Simulation summary

At the DFT-PBEsol level, Sr2NCl (R-3m) (+2% biaxial strain in the (0001) plane) shows an ε⊥ (normal to the (0001) plane) of -1.278 %.

At the DFT-PBEsol level, 6H-CSi (under uniaxial strain of -1.5% in the [0001] direction) shows a lattice parameter a of 3.089 Å, a c-axis lattice parameter of 14.92 Å, a D_calc of 3.240 g/cc, an average nearest-neighbor distance ⟨dNN⟩ of 1.876 Å, a shortest bond length from C to its first coordination sphere of 1.874 Å and a d_max from C to its first coordination shell of 1.887 Å. In the lab, unstrained CSi (hexagonal, P63mc) shows a = 3.073, c = 15.118 Å. In the lab, unstrained CSi (α (6H), P63mc) shows a density of 3.2 g/cm³.

At the DFT-r2SCAN level, diamond cubic Sn shows an atomic volume of 35.4 A^3/atom. Experimentally, it has a volume of 34.19 Å³/atom (diffraction).

According to LAK, tetragonal NiSi2Zr (P4/mmm, no. 123) has a DOS within ~0.2 eV of EF of 0.468 states/eV per atom and a Fermi-surface average of vF of 4.866 10⁵ m/s.